Computed values

| compound | space group | case | method | remark | result | measured |
|---|---|---|---|---|---|---|
| rhombohedral Sb₂Te₃ | R3̄m, rhombohedral | +2.4% [112̄0]/[0001] shear strain | r²SCAN+D3(BJ) | - | elastic strain energy 1.210 meV atom⁻¹; stress in shear 0.488 GPa | - |
| NbTi₂CN₂ | Imm2, orthorhombic | - | GGA-PBEsol | - | bulk modulus B 299 GPa | - |
| GaIr₂Sr₂Si | P4mm, tetragonal | - | WC | - | average DOS within approximately ±0.2 eV of the Fermi level 0.515 states/eV per atom | - |
| CuNa₂KO₂ | I4/mmm, tetragonal | - | SevenNet-l3i5 (machine-learned potential) | - | mean atomic volume 17 Å^3/atom | - |
| Tl₃CuAs₂Se₂ | P4̄m2, tetragonal | - | r²SCAN | - | enthalpy of formation -0.1 eV per atom | - |
| Al₂In₂NP₃ | C2, monoclinic | - | HSE | - | calculated minimum direct energy gap 1.334 eV | - |
| CeSH | P6₃/mmc, hexagonal | keeping the CeSeH lattice | MACE-MPA-0 (machine-learned potential) | without LO-TO splitting | ω_max(Γ) 1024 cm-1 | - |
| La₂SH₄ | R3̄m, rhombohedral | - | DFT-LDA | - | single-crystal elastic constant C13 39.80 GPa; single-crystal elastic constant C33 143.5 GPa; single-crystal elastic constant C44 33.90 GPa; ν_VRH 0.262; aggregate compressional wave velocity VP 5.205 km s⁻¹; polycrystalline transverse sound velocity 2.956 km s⁻¹ | - |
| NiSn | P63/mmc | +1.5% uniaxial strain along [0001], other dimensions held | HSE | - | wavenumber of the lowest-lying optical phonon at the Brillouin zone centre (negative if imaginary) 131.5 cm-1 | - |
| IF₃ | Cmc2₁, orthorhombic | under 1 GPa | r²SCAN+D3(BJ) | without LO-TO splitting | ω_max(Γ) 609 cm-1 | - |
| cubic Na₃SbSe₄ | I4̄3m, cubic | - | r²SCAN | - | mean atomic volume 26 Å^3/atom | volume = 26.38 Å³/atom (diffraction) |
| ZnNi₄La | Cmmm, orthorhombic | keeping the LaPd₄Zn lattice | GGA-PBEsol | - | calculated band gap 0.0 eV | - |
| Al₃CuNi₂ | Cmmm, orthorhombic | - | r²SCAN | - | enthalpy of formation -0.5 eV per atom | - |
| Ba₄SiGeS₄Se₄ | Pm, monoclinic | +1.5% strain applied along the [010] axis | r²SCAN | - | lattice parameter along the a axis 6.952 Å; cell length b 6.983 Å; unit-cell parameter c 9.024 Å; calculated density 4.380 g/cm³; avg. NN distance rNN 2.509 Å; min. Ba–1NN distance 3.204 Å | - |
| ZnCN2 | R-3m | - | r²SCAN | - | conduction-band effective mass 0.67 m_e | - |
| CaCs₂Cl₄ | I4/mmm, tetragonal | - | PET-OMAD-S (machine-learned potential) | - | mean atomic volume 34 Å^3/atom | - |